First-principles data

Task: estimate the sX-LDA result for SnGeO4 (Cmmm) (-1.2% biaxial strain in the (100) plane).
Answer: theoretical band-gap energy 3.0 eV

Q: What does OFR2 give for LiMgPdSn-type MnFeCoGa ((001) in-plane biaxial strain of +1.5%) (remark: doubtful)?
A: The net magnetic moment μ is 0.8 μB/atom.
Experimentally, unstrained MnFeCoGa (F-43m) has a saturation moment per atom of 0.8025 μB (5 K, SQUID magnetometry).

Q: What does HSE06+D3(BJ) give for Hf2Pt2S3Se5 (P3m1) (at 2 GPa)?
A: The theoretical band-gap energy is 0.5 eV.

Q: What does DFT-r2SCAN give for Sr5PbTe6 (P-31m)?
A: The elastic constant C33 is 71.82 GPa, the elastic constant C44 is 26.05 GPa, the Poisson's ratio (Hill) is 0.256, the longitudinal sound speed in the polycrystalline material is 3.498 km s⁻¹, the speed of sound (shear waves, polycrystal) is 2.004 km s⁻¹ and the Debye temperature from elastic constants is 197.5 K.